First-principles data

When ordered Mg1.5Zn0.25Cd0.25RhSi (Cm, No. 8) is calculated with r2SCAN, the volume is 16.4 Å^3/atom. We ran PBEsol on Mg2TiNbIr2Zn2 (P-4m2) and found that its volume is 15.2 Å^3/atom. When Nb2TaMo (Fm-3m) is calculated with HSEsol, the volume is 16.7 Å^3/atom. As measured, C6H4S4 (P21/c) has a volume of 13.96 Å³/atom (150 K, diffraction). When C6H4S4 (P21/c) is calculated with r²SCAN+D3(BJ), the volume is 13.6 Å^3/atom. In experiments on unstrained Al (Fm-3m), the volume is 16.60 Å³/atom (diffraction). We ran r2SCAN on hcp Al (P63/mmc) (+1.6% uniaxial strain along [0001]) (remark: doubtful: the k-mesh, or the interpolation on it, may be too coarse) and found that its volume is 16.1 Å^3/atom. When RuNiPt5Al (Pmm2, No. 25) is calculated with r2SCAN, the volume is 14.4 Å^3/atom. When ScHgIn2 (P4/mmm, No. 123) is calculated with optPBE-vdW, the volume is 23.0 Å^3/atom. As measured, C26H10N4 (P-1) has a volume of 12.45 Å³/atom (100 K, diffraction). When C26H10N4 (P-1) is calculated with rVV10 (remark: doubtful: two programs disagree under rVV10), the volume is 10.8 Å^3/atom. We ran rVV10 on C10H10Br2N2Pd (C2/m) (-2% biaxial strain in the (100) plane) and found that its volume is 11.7 Å^3/atom. When Ta2Co7 (C2/m, No. 12) is calculated with HSE06 (remark: doubtful), the volume is 12.9 Å^3/atom. When NiIn4 (Im-3m, No. 229) is calculated with PBEsol, the volume is 22.4 Å^3/atom. We ran PET-OMAD-S (machine-learned potential) on Si13C (Imm2, No. 44) and found that its volume is 18.3 Å^3/atom.